Calculated properties

r²SCANh predicts that K$_{2}$Mn(SO$_{4}$)$_{2}$·2H$_{2}$O [#2] has a theoretical bandgap energy of 5.4 eV. r²SCANh predicts that zero-dimensional perovskite tetracesium lead hexabromide [#167] (geometry: r2SCAN-rVV10) has a theoretical bandgap energy of 4.8 eV. When it is measured, the optical gap is 3.94 eV (single crystal, 295 K, optical absorption). B3LYP predicts that Cr2O3 [R-3c] (on the r2SCAN+U structure) has a theoretical bandgap energy of 4.6 eV. When it is measured, the band gap is 3.5 eV (eskolaite). DFT (PBEsol) gives KCu$_{3}$S$_{2}$ [#12] a theoretical bandgap energy of 0.4 eV. Experimentally, KCu3S2 (C2/m) has a band gap of 1.46 eV (powder, UV-vis absorption). rev-vdW-DF2 predicts that GaMo$_{4}$S$_{8}$ [#216] has a theoretical bandgap energy of 0.0 eV. an optimally tuned hybrid gives rutile TiO2 [P42/mnm] (on the r2SCAN structure) a theoretical bandgap energy of 3.4 eV. Measurements on it find a band gap of 3.0 eV (rutile). LC-ωPBE predicts that Li2ZnGe [F-43m] (on the r2SCAN structure) has a theoretical bandgap energy of 3.9 eV. HISS gives EuMg$_{2}$Sb$_{2}$ [#164] (geometry: r2SCAN-rVV10) a theoretical bandgap energy of 1.3 eV. LC-ωPBE predicts that indium arsenide (InAs) (geometry: r2SCAN-rVV10) has a theoretical bandgap energy of 4.5 eV. In experiments on it, the band gap is 0.36 eV (cubic, 300 K). revPBE predicts that γ-indium monoselenide (remark: it relaxed far from the starting structure) has a theoretical bandgap energy of 1.2 eV. When InSe (R3m) is measured, the band gap is 1.25 eV (γ, single crystal, 298 K, PL peak energy, exfoliated multilayer flake about 20 nm thick, photoluminescence). HSE06+D3 gives monoclinic tungsten trioxide [#14] a theoretical bandgap energy of 3.1 eV. As measured, it has a band gap of 2.8 eV (monoclinic). hybrid DFT (HSE06) predicts that fluorite-type mercuric fluoride has a theoretical bandgap energy of 2.9 eV. B3LYP predicts that CsSbSe$_{2}$ [#14] (geometry: r2SCAN-rVV10) has a theoretical bandgap energy of 2.3 eV. HISS predicts that CsYTe$_{3}$O$_{8}$ [#148] (at the r²SCAN equilibrium geometry) has a theoretical bandgap energy of 5.2 eV. HSE06+D3 predicts that aluminum iodide (AlI$_{3}$) [#14] has a theoretical bandgap energy of 4.0 eV. LC-ωPBE gives GdCd$_{4}$O(BO$_{3}$)$_{3}$ [#8] (at the r²SCAN equilibrium geometry) a theoretical bandgap energy of 9.2 eV. hybrid DFT (HSE06) gives CdMoTeO6 [P-421m] (on the r2SCAN+rVV10 structure) a theoretical bandgap energy of 4.3 eV. When CdMoTeO6 (P-421m) is measured, the band gap is 3.59 eV (tetragonal). G0W0 from r²SCAN gives chalcopyrite silver aluminum selenide [#122] (at the r²SCAN equilibrium geometry) a theoretical bandgap energy of 2.7 eV. When AgAlSe2 (I-42d) is measured, the band gap is 2.55 eV. HSE06+D3 predicts that barium manganite (BaMnO$_{3}$) [#186] has a theoretical bandgap energy of 4.0 eV. optB88-vdW predicts that Cu3PS4 [Pmn21] has a theoretical bandgap energy of 0.9 eV. HISS gives Cs$_{2}$SnP$_{2}$Se$_{6}$ [#14] (geometry: r2SCAN-rVV10) a theoretical bandgap energy of 3.0 eV. When Cs2SnP2Se6 (P21/c) is measured, the band gap is 2.06 eV (monoclinic). LAK predicts that BaHgS$_{2}$ [#26] (geometry: r2SCAN-rVV10) has a theoretical bandgap energy of 1.7 eV. an optimally tuned hybrid with spin-orbit coupling predicts that Ba$_{2}$ZnV$_{2}$O$_{8}$ [#14] (at the r²SCAN equilibrium geometry) has a theoretical bandgap energy of 6.0 eV. r²SCAN+D3 gives spinel tin nitride [#227] a theoretical bandgap energy of 1.0 eV. Experimentally, it has a band gap of 1.55 eV (γ, spinel). G0W0 from r²SCAN, plus r²SCAN's shift by spin-orbit coupling predicts that Ag2CrO4 [Pnma] (on the r2SCAN structure) has a theoretical bandgap energy of 2.3 eV. Measurements on it find a band gap of 1.75 eV. QSGW with the vertex predicts that beta-ruthenium tetraphosphide (at the r²SCAN equilibrium geometry) has a theoretical bandgap energy of 1.7 eV. Experiment gives RuP4 (P-1) a band gap of 0.64 eV (h, triclinic, powder, 400 to 550 K, thermal gap, twice the resistivity activation energy, resistivity vs temperature). BEEF-vdW gives xenotime erbium phosphate (remark: 4f levels left out) a theoretical bandgap energy of 6.1 eV. B3LYP gives Dy$_{4}$GaSbS$_{9}$ [#41] (at the r²SCAN equilibrium geometry) (remark: 4f levels left out) a theoretical bandgap energy of 3.5 eV. Experimentally, it has a band gap of 2.58 eV (orthorhombic). revPBE+D3 gives Ba3MgTa2O9 [P-3m1] a theoretical bandgap energy of 3.4 eV. r²SCANh predicts that K$_{2}$Sn$_{2}$S$_{5}$ [#15] has a theoretical bandgap energy of 2.5 eV. Experimentally, K2Sn2S5 (C2/c) has a band gap of 2.36 eV (monoclinic). CAM-B3LYP predicts that CsBa$_{2}$SnS$_{4}$Cl [#14] (geometry: r2SCAN-rVV10) has a theoretical bandgap energy of 6.6 eV. In experiments on CsBa2SnS4Cl (α, monoclinic), the band gap is 2.6 eV. PBEsol with ACBN0's U's predicts that pyrophanite (manganese titanate) [#148] (structure from r2SCAN with a Hubbard U correction) has a theoretical bandgap energy of 2.3 eV.